compound & symmetry & system & measured & method & remark & result \\
\hline
Ge$_{2}$TeO$_{6}$ & P$\bar{3}$1m & - & - & r2SCAN+rVV10 & - & formation energy -1.54 eV/atom \\
TiTaS$_{4}$ & P2/m & start: PBEsol & - & G0W0@PBEsol & - & lifetime of electrons at 2 eV by G0W0 from PBEsol 2.0 fs; inelastic mean free path of electrons at 2 eV by G0W0 from PBEsol 0.3 nm; lifetime of holes at 2 eV by G0W0 from PBEsol 6.3 fs; inelastic mean free path of holes at 2 eV by G0W0 from PBEsol 2.9 nm; inelastic mean free path of electrons at 5 eV by G0W0 from PBEsol 0.7 nm \\
NOF$_{3}$ & R3m & - & - & HSE & - & calculated least direct gap 7.97 eV \\
TaNbFeOsSb2 & Pmm2 & (100) surface, no spin & - & r²SCAN & - & surface energy 2.27 J/m2 \\
Pb$_{3}$Cu$_{8}$ZnO$_{8}$ & C2 & - & - & r2SCAN+U & - & volume 14.6 Å³/atom \\
NaAgCu$_{2}$O$_{4}$ & P$\bar{1}$ & - & - & r2SCAN+U & - & free path beyond which half of the heat is carried at 300 K by the Boltzmann equation in r2SCAN+U 34.1 nm; share of the heat-carrying phonons' scattering that is by four-phonon collisions at 300 K by the Boltzmann equation in r2SCAN+U 8.9 % \\
NiTi(BO$_{3}$)$_{2}$ & R$\bar{3}$ & temperature: 300 & - & r2SCAN+U & without scattering by spins & lattice thermal conductivity in its best direction at 300 K by the Boltzmann equation in r2SCAN+U 14.91 W/(m K); mean lattice thermal conductivity with one isotope of each element at 300 K by the Boltzmann equation in r2SCAN+U 14.27 W/(m K); lattice thermal conductivity along a at 300 K by the Boltzmann equation in r2SCAN+U 14.91 W/(m K); lattice thermal conductivity along b at 300 K by the Boltzmann equation in r2SCAN+U 14.91 W/(m K); lattice thermal conductivity along c at 300 K by the Boltzmann equation in r2SCAN+U 12.01 W/(m K) \\
BiO$_{2}$ & P4$_{2}$/mnm & - & - & r²SCAN & - & width of the clear window above the lowest plasmon 0.77 eV; width of the hyperbolic range of photon energy 0.00 eV; chroma C* 18; lightness L* 43; redness a* -5; yellowness b* -17 \\
Ca2Ge & Fm-3m & - & - & r²SCAN & - & formation energy -0.72 eV/atom \\
Ba$_{3}$Sr$_{2}$Ge$_{2}$N$_{6}$ & C2/m & - & - & HSE & - & net magnetic moment 0.00 μB/atom \\
Ba$_{2}$YGaO$_{5}$ & P2$_{1}$/c & - & - & HSE & - & calculated least direct gap 5.20 eV; calculated band gap with spin-orbit coupling 5.18 eV \\
HfSiO4 & I41/amd & temperature: 300 & thermal conductivity 11 W/(m K) (polycrystal, 295 K) & r²SCAN & - & lattice thermal conductivity in its best direction at 300 K by the Boltzmann equation in r2SCAN 22.25 W/(m K); mean lattice thermal conductivity with one isotope of each element at 300 K by the Boltzmann equation in r2SCAN 20.44 W/(m K); share of the heat-carrying phonons' scattering that is by four-phonon collisions at 300 K by the Boltzmann equation in r2SCAN 3.2 %; free path beyond which half of the heat is carried at 300 K by the Boltzmann equation in r2SCAN 88.9 nm; lattice thermal conductivity along a at 300 K by the Boltzmann equation in r2SCAN 19.32 W/(m K); lattice thermal conductivity along b at 300 K by the Boltzmann equation in r2SCAN 19.32 W/(m K) \\